First-principles data

crystal; symmetry; system; method; remark; result; experiment
L12 CrPd3; -; -; r2SCAN; not the ground state; formation energy -0.1 eV per atom; -
YSc2Al2N5; I4/mmm; -; SevenNet-0 (machine-learned potential); -; volume 11 Å³ per atom; -
Rb2ZrBr6; No. 87; -; PBEsol; without LO-TO splitting; highest zone-center phonon frequency 226 cm⁻¹; -
CdMnTe2; Pmm2; -; evGW@r2SCAN; not the ground state; calculated band gap 1.6 eV; CdMnTe2 (alloy, F-43m): band gap = 2.1 eV (293 K, optical absorption edge)
V3C2N; No. 12; -; HSE06; -; density of states within about 0.4 eV of the Fermi level 0.435 states/eV per atom; -
Rh4ZnGe2; No. 123; -; WC; -; density of states within about 0.2 eV of the Fermi level 0.327 states/eV per atom; -
NbTa2Mo3; No. 38; -; LDA; -; density of states within about 0.2 eV of the Fermi level 0.609 states/eV per atom; -
TiCo3B; Pm-3m; -; BEEF-vdW; doubtful: the average over energy may be far from the value at the Fermi level itself, and can even change the other way; density of states within about 0.2 eV of the Fermi level 0.326 states/eV per atom; -
Lu2SbTe; No. 12; -; HSE06; -; volume 28 Å³ per atom; -
MgSrPdAg; R3m; -; SevenNet-0 (machine-learned potential); -; bulk modulus 43 GPa; -
Ge3Sn4; No. 160; -; LDA; -; density of states within about 0.4 eV of the Fermi level 0.082 states/eV per atom; -
anti-CdI2-type dititanium monoxide; -; strained +1.5% in shear between [11-20] and [1-100]; PET-OMat-S (machine-learned potential); -; lowest optical phonon at the zone centre (negative if imaginary) 145.7 cm⁻¹; -
LiFeF6; No. 148; -; PBEsol; without LO-TO splitting; highest zone-center phonon frequency 663 cm⁻¹; -
SrMg2PAs; No. 107; -; PBEsol; -; bulk modulus 47 GPa; -
Zr2AgIn; P4/mmm; -; r2SCAN+rVV10; -; "density of states within about 0.2 eV of the Fermi level 0.768 states/eV per atom; mean Fermi velocity 3.649 10⁵ m/s"; -
MgLaAg2Al; I-4m2; on the lattice of MgLaCu2Al; HSE06; -; lowest optical phonon at the zone centre (negative if imaginary) 93.11 cm⁻¹; -